Simulation summary

W3GeSi5 (space group Fmm2), at 8 gigapascals by GGA-PBEsol -> calculated band gap 0.00 eV
alpha-cristobalite SiO2 by GGA-PBEsol -> volume 14.9 Å³/atom [experimental value: volume 14.40 Å³/atom (338 K, diffraction)]
NiCu7 (space group Cmmm), at 12 GPa by GGA-PBE -> calculated band gap 0.00 eV
In6P5As (space group C222), -1.6% (001) biaxial strain by GFN1-xTB (tight binding) -> energy relative to the unstrained cell 3.197 meV/atom, mean in-plane stress, positive in tension -1.207 GPa
B2PN, 2D sheet, uniaxial strain of +0.8% parallel to the shortest primitive vector by GGA-PBEsol (remark: doubtful: the differences between the cells may be largely numerical noise or rounding) -> electron effective mass 0.55 m_e
Pb3SSeTe (space group P3m1) by HSE06@PBE -> calculated band gap 0.58 eV
ordered In0.5Ga0.5N (space group P3m1) by GGA-PBEsol -> bulk modulus 155 GPa
Sc5AlN6 (space group P31m) by PET-MAD-S 1.6 (machine-learned potential) -> volume 12.8 Å³/atom
RbNiCl3 (space group P63/mmc) by PW91 -> calculated band gap 1.16 eV
Bi2MoO6 (space group Cmce), at 4 gigapascals by GGA-PBE (remark: doubtful: the gap is so narrow that the bands may be crossed or inverted) -> calculated band gap 0.05 eV [experimental value: Bi2MoO6 (orthorhombic Aurivillius, Pca21) at ambient pressure: optical gap 2.7 eV (approximate)]
InGaS3 (space group R-3), +1.5% uniaxial strain parallel to [0001] by MACE-MPA-0 (machine-learned potential) -> energy relative to the unstrained cell 1.446 meV/atom, uniaxial stress, positive in tension 1.506 GPa
Fe3BP (space group Cmcm) by GGA-PBE -> largest spin moment on one atom 1.470 μB